DFT results

1. cubic NbCo<sub>2</sub>Ir in No. 225: LDA mean atomic volume 12.6 Å³ per atom
2. tetragonal Co<sub>2</sub>Pt<sub>4</sub>AuCu in No. 99, biaxial ε<sub>∥</sub> = +3%, (110) plane: OFR2 electronic density of states near the Fermi level (within about 0.2 eV) 0.826 states/eV per atom, spin polarization near the Fermi level -45.19 %, largest atomic spin magnetic moment 2.009 Bohr magnetons
3. β-NiZn in No. 221: r2SCAN ρ<sub>calc</sub> 8.910 g/cm3, average nearest-neighbor distance 2.467 Å, unit cell dimension a 2.849 Å, mean Zn-site bond distance (CN = 8) 2.467 Å; vs measured: a = 2.914 Å (β, CsCl type, high-temperature phase, above 890°)
4. triclinic C<sub>10</sub>H<sub>8</sub>Br<sub>2</sub>F<sub>2</sub>Sb<sub>2</sub>Pd in No. 2: BEEF-vdW (remark: doubtful: it includes the strain energy of another functional's geometry) enthalpy of formation -0.05 eV atom⁻¹
5. tetragonal TiRh<sub>4</sub>Zn<sub>2</sub>Ge in No. 107: SevenNet-l3i5 (machine-learned potential) compression modulus 192 GPa
6. rhombohedral Ca<sub>2</sub>Ni<sub>6</sub>GaC in No. 166: MACE-MPA-0 (machine-learned potential) enthalpy of formation -0.25 eV atom⁻¹
7. cubic methane in No. 217, P = 1.5 GPa: non-SCC DFTB+LJ (tight binding) (remark: doubtful) average electron effective mass 2.46 m0
8. rhombohedral AgCu<sub>6</sub> in No. 166: r2SCAN enthalpy of formation 0.10 eV atom⁻¹
9. tetragonal Sc<sub>4</sub>ZnAuAg<sub>6</sub> in No. 107: r2SCAN+rVV10+SOC electronic density of states near the Fermi level (within about 0.4 eV) 0.304 states/eV per atom
10. orthorhombic Pd<sub>3</sub>Au in No. 65: EAM (force field) mean atomic volume 15.3 Å³ per atom
11. D023 MnPd<sub>3</sub> in No. 139: vdW-DF-C09 (remark: not the ground state) electronic density of states near the Fermi level (within about 0.2 eV) 0.940 states/eV per atom, spin polarization near the Fermi level 7.32 %, largest atomic spin magnetic moment 3.821 Bohr magnetons; vs measured: ordered moment 4 μB (for Mn, give or take 0.2, by neutron diffraction, on a polycrystal)
12. orthorhombic Al<sub>6</sub>P<sub>4</sub>SbAs in No. 21: PBEsol lowest Γ-point phonon frequency excluding acoustic modes (imaginary reported as negative) 86.27 cm-1